## delafossite CuRhO2
DD-r2SCANH with spin-orbit coupling results
calculated E_gap: 1.9 eV
experiment: band gap 1.9 eV (3-layer polytype, powder, absorption edge in diffuse reflectance)

## InGeSe (space group R-3m)
strained cells' stresses (r2SCAN+rVV10) results
longitudinal elastic modulus (AMSET input): 61 GPa